First-principles data

When C$_{26}$H$_{8}$Br$_{2}$F$_{14}$N$_{2}$O$_{4}$ (space group P$\bar{1}$) (at 0.5 GPa) is calculated with HSE06+D3, the atomic volume is 11 Å³/atom. Measurements on C26H8Br2F14N2O4 (P-1) at ambient pressure find a volume of 11.57 Å³/atom (100 K, diffraction).

When the Ca-Cd-Sn compound Ca$_{4}$CdSn$_{2}$ (space group R$\bar{3}$m) is calculated with LDA, the atomic volume is 29 Å³/atom.